Simulation summary

With DFT (LDA), we obtain for Pb4SSe3 (Pmm2) (started as Pmm2) (remark: without LO-TO splitting) a highest phonon wavenumber at q = 0 (without LO–TO splitting) of 176 cm⁻¹.

With PET-OMAD-S (machine-learned potential), we obtain for rock-salt scandium arsenide (Fm-3m, #225) (remark: without LO-TO splitting) a highest phonon wavenumber at q = 0 (without LO–TO splitting) of 235 cm⁻¹.

Calculations on Ga2NP (P3m1, #156) (under uniaxial strain of +2.4% in the [0001] direction) with DFT-r2SCAN (remark: without LO-TO splitting) yield a highest phonon wavenumber at q = 0 (without LO–TO splitting) of 552 cm⁻¹.

With MACE-MPA-0 (machine-learned potential), we obtain for CrMn2S3 (C2/m, #12) (remark: without LO-TO splitting) a highest phonon wavenumber at q = 0 (without LO–TO splitting) of 248 cm⁻¹.

Calculations on ZrSi7C8 (Pm, #6) with PET-OMAD-S+D3(BJ) (machine-learned potential) (remark: without LO-TO splitting) yield a highest phonon wavenumber at q = 0 (without LO–TO splitting) of 895 cm⁻¹.

With PET-MAD-S 1.6+D3(BJ) (machine-learned potential), we obtain for a sheet of SnSSe (+2.4% biaxial strain in its plane) (remark: without LO-TO splitting) a highest phonon wavenumber at q = 0 (without LO–TO splitting) of 321 cm⁻¹.

With MACE-MPA-0 (machine-learned potential), we obtain for NbTaCSi (R3m, #160) (remark: without LO-TO splitting) a highest phonon wavenumber at q = 0 (without LO–TO splitting) of 553 cm⁻¹.

With rev-vdW-DF2, we obtain for MoSeTe (P-6m2, #187) (+3.6% biaxial strain parallel to (0001), zero out-of-plane strain) (remark: without LO-TO splitting) a highest phonon wavenumber at q = 0 (without LO–TO splitting) of 314 cm⁻¹.

With DFT-PBE, we obtain for AlCu (P-6m2, #187) (under uniaxial strain of +1% in the [1-100] direction) (remark: without LO-TO splitting) a highest phonon wavenumber at q = 0 (without LO–TO splitting) of 301 cm⁻¹.

Calculations on 4H-silicon carbide with DFT-PBE (remark: without LO-TO splitting) yield a highest phonon wavenumber at q = 0 (without LO–TO splitting) of 894 cm⁻¹. Experiment gives SiC (3-layer polytype, F-43m) a highest zone-centre phonon of 795 cm⁻¹ (Raman).

Calculations on BaPbSn2O6 (P4/mmm, #123) with MACE-MPA-0 (machine-learned potential) (remark: without LO-TO splitting) yield a highest phonon wavenumber at q = 0 (without LO–TO splitting) of 664 cm⁻¹.

Calculations on beryllium sulfide (F-43m, #216) (at the lattice parameters of BeSe) with DFT-PBE (remark: without LO-TO splitting) yield a highest phonon wavenumber at q = 0 (without LO–TO splitting) of 423 cm⁻¹.